Computed values

α-Sn in Fd-3m, -0.8% strain applied along the [001] axis / GGA-PBEsol / volume 34.6 Å³/atom; vs expt.: unstrained Sn (Fd-3m): volume = 34.19 Å³/atom (diffraction)
B2 NiMn in Pm-3m, +4.5% shear strain between [001] and [110] / GGA-PBEsol / mean distance to the nearest neighbour 2.431 Å / shortest distance from Ni to its first shell of neighbours 2.431 Å / longest distance from Ni to its first shell of neighbours 2.537 Å
Na3Ag2Cl5 in C2/m, +0.75% uniaxial strain along [001] / GGA-PBE / energy relative to the unstrained cell 0.039 meV/atom / uniaxial stress, positive in tension 0.208 GPa
Sr2SnTiO6 in P4/mmm / TPSS (remark: doubtful) / hole mass (harmonic mean over directions) 1.102 m_e
GaAl3O6 in R3 / GGA-PBE / calculated smallest direct gap 4.938 eV; vs expt.: GaAl3O6 (alloy, R-3c): band gap = 7.88 eV (film, XPS energy-loss onset)
orthorhombic LaTaO4 / GGA-PBE / volume 14.1 Å³/atom; vs expt.: volume = 13.61 Å³/atom (diffraction)
MgCdS2 in R3m, +2% biaxial strain in the (0001) plane / HSE06@PBE / calculated band gap 2.85 eV
TaNbN2 in P3m1 / r2SCAN+SOC / density of states within about 0.2 eV of the Fermi level 0.223 states/eV per atom / mean Fermi velocity 3.348 10⁵ m/s
PbGe2Te2Se in P1 / PET-OMat-S (machine-learned potential) / formation energy -0.23 eV/atom
FeZnSb4 in P21/c / GGA-PBE / lattice constant a 10.11 Å / lattice constant b 8.571 Å / lattice constant c 8.772 Å / β of the conventional cell 102.8 °
Cs2CuAlCl6 in P-3m1 / GGA-PBEsol / elastic constant C33 44.84 GPa / elastic constant C44 2.81 GPa
Pt4GeSi in P-6m2 / PET-OMat-S (machine-learned potential) / volume 15.6 Å³/atom
PbZrO3 in P4mm / GGA-PBE / volume 14.9 Å³/atom; vs expt.: PbZrO3 (Pbam): volume = 14.27 Å³/atom (100 K, diffraction)
Sn3Si4Ge7 in R3m, ordered, space group R3m, 43% unlike pairs / GFN1-xTB (tight binding) / volume 25.0 Å³/atom
Al4TeSe2S in P3m1 / PBE+D3(BJ) / elastic constant C13 9.82 GPa / elastic constant C33 35.05 GPa / elastic constant C44 9.33 GPa
Sn2PbSeTe2 in P3m1 / GGA-PBE / shear modulus (Hill average) 11.06 GPa / Young's modulus (Hill average) 29.68 GPa / elastic constant C11 66.19 GPa / elastic constant C12 21.13 GPa / elastic constant C13 20.60 GPa